CsPtO2 (cesium platinum oxide) (C2/m) by r2SCAN meta-GGA => volume 24.8 Å³ per atom
Li3PdNb2O4 (lithium palladium niobium oxide) (R-3m) by r2SCAN meta-GGA => ΔHf -2.14 eV atom⁻¹
rock-salt CsH (Fm-3m) by G0W0 from HSE06 => lowest direct HSE06+G0W0 bandgap 4.86 eV, excess of the smallest direct quasiparticle bandgap over the fundamental one in one-shot GW from HSE06 0.00 eV; vs observed: band gap 4.4 eV (at zero pressure)
ordered K0.5Na0.5ScTe2 (R-3m) by HSE06 hybrid DFT => calculated Eg^dir 2.19 eV
Mg2B2O5 (P-1) by r2SCAN meta-GGA => crystal density 2.92 g/cm3, E_compound − E_competing phases -17 meV per atom, atomisation energy per atom 6.18 eV atom⁻¹; vs observed: density 2.92 g/cm³ (triclinic)
KMnWBr6 (potassium manganese tungsten bromide) (Cm) by r2SCAN+U+rVV10 => crystal density 4.39 g/cm3
BaNi2(PO4)2 (R-3), transition: Néel by r2SCAN fit to orders, Monte Carlo => T_N from exchange constants fitted to spin-configuration energies 15 K; vs observed: Néel temperature 24 K
V5W2Re (P4/mmm) by r2SCAN meta-GGA => bulk modulus K 253 GPa
Sr2ZnWO6 (P21/c) by r2SCANh => calculated Eg^dir 4.54 eV, calculated E_gap with SO coupling 4.23 eV, crystal density 6.96 g/cm3, E_compound − E_competing phases -14 meV per atom
K2MnV2O7 (potassium manganese vanadium oxide) (R-3m) by r2SCAN+U (remark: the magnetic order is undecided) => net magnetic moment μ 0.42 μB/atom
CdBr2 (cadmium bromide) (Pnnm) by HSE06 hybrid DFT => calculated Eg^dir 3.13 eV; vs observed: CdBr2 (R-3m): optical gap 4.96 eV (lowest exciton absorption band)
MgAl2H8 (magnesium aluminum hydride) (P1) by vdW-DF-cx => ΔHf -0.01 eV atom⁻¹; vs observed: MgAl2H8 (P-3m1): formation enthalpy -96.6 kJ/mol, or -0.091 eV/atom (single crystal)